{"formula": "alpha-rhombohedral B", "case": "uniaxial strain ε = +1.6% along [11-20]", "xc": "PBEsol", "average volume per atom [Å^3/atom]": 7.2, "observed": "unstrained B (R-3m): volume = 7.32 Å³/atom (diffraction)"}
{"formula": "W₅Ta₂Ti", "sg": "Pm, no. 6", "xc": "PBEsol", "near-Fermi-level density of states (DOS, window half-width ≈ 0.2 eV) [states/eV per atom]": 0.805}
{"formula": "C₄H₈CuN₂O₄", "sg": "P2₁/c, no. 14", "case": "under 6 GPa", "xc": "HSE06+D3", "calculated bandgap [eV]": 3.90}
{"formula": "WZr₃", "sg": "Immm, no. 71", "xc": "TPSS", "near-Fermi-level density of states (DOS, window half-width ≈ 0.2 eV) [states/eV per atom]": 1.079, "average electron speed at the Fermi level [10⁵ m/s]": 3.628}
{"formula": "MoHfBa₂O₆", "sg": "Fm-3m, no. 225", "xc": "PBEsol", "Hill-averaged Poisson ratio": 0.271, "vL (polycrystal) [km s⁻¹]": 6.338, "transverse wave speed cT in a polycrystalline solid [km s⁻¹]": 3.554, "Debye temperature from elastic constants [K]": 494.0}
{"formula": "Sb4SSeTe4", "case": "sheet, +2% uniaxial strain along a shortest lattice vector", "xc": "HSE06@PBE", "remark": "doubtful", "electron affinity χ [eV]": 4.05}
{"formula": "beta-PbO₂", "case": "strained +3% in shear between [001] and [110]", "xc": "SevenNet-0 (machine-learned potential)", "elastic strain energy [meV/atom]": 1.636, "shearing stress (τ) [GPa]": 1.198}
{"formula": "Zr3O", "sg": "R-3c", "case": "+3% biaxial strain in the (11-20) plane", "xc": "SevenNet-0 (machine-learned potential)", "average volume per atom [Å^3/atom]": 18.8, "observed": "unstrained Zr3O (R-3c): volume = 17.83 Å³/atom (diffraction)"}
{"formula": "Al₂SrCa₂As₄", "sg": "C2/m, no. 12", "case": "strained +6.75% in shear between [001] and [010]", "xc": "PBEsol", "remark": "doubtful: the gap is so narrow that the bands may be crossed or inverted", "calculated minimum direct energy gap [eV]": 0.135}
{"formula": "Ir₂UGe₂", "sg": "I4/mmm, no. 139", "case": "under biaxial strain of +3% in the (001) plane", "xc": "PBEsol", "remark": "not the ground state", "a [Å]": 4.185, "c [Å]": 10.09, "calculated density [g/cc]": 14.42, "average distance from each atom to its closest neighbor [Å]": 2.591, "shortest Ge–neighbor distance in the first coordination shell [Å]": 2.406, "first-shell Ge bond distance (max.) [Å]": 2.474}
{"formula": "Nb₇C₂N₅", "sg": "Immm, no. 71", "case": "under biaxial strain of -2% in the (010) plane", "xc": "r2SCAN", "first-shell N bond distance (max.) [Å]": 2.228, "strain perpendicular to the (010) plane [%]": 1.046}
{"formula": "TaTiRu10", "sg": "Pmmm", "xc": "SevenNet-0 (machine-learned potential)", "average volume per atom [Å^3/atom]": 14.6}
{"formula": "CrW₂Se₄Te₂", "sg": "P3m1, no. 156", "case": "under biaxial strain of -0.75% in the (0001) plane", "xc": "rev-vdW-DF2", "calculated bandgap [eV]": 0.67}
{"formula": "SnGa₂Cu₂", "sg": "P-3m1, no. 164", "xc": "r2SCAN", "near-Fermi-level density of states (DOS, window half-width ≈ 0.2 eV) [states/eV per atom]": 0.323}
{"formula": "HgCdZn₃SeTe₄", "sg": "Pm, no. 6", "case": "uniaxial strain ε = +1.5% along [010]", "xc": "PBEsol", "remark": "doubtful: the gap is so narrow that the bands may be crossed or inverted", "calculated bandgap [eV]": 0.03}
{"formula": "delafossite AlCuO₂", "sg": "R-3m, no. 166", "case": "uniaxial strain ε = +2% along [1-100]", "xc": "HSE06", "a [Å]": 2.892, "c [Å]": 16.91, "calculated density [g/cc]": 5.045, "average distance from each atom to its closest neighbor [Å]": 1.874, "shortest O–neighbor distance in the first coordination shell [Å]": 1.864, "first-shell O bond distance (max.) [Å]": 1.934, "observed": "unstrained AlCuO2 (CsCl2I type, R-3m): a = 2.87, c = 16.98 Å; unstrained AlCuO2 (rhombohedral, R-3m): density = 5.104 g/cm³ (X-ray)"}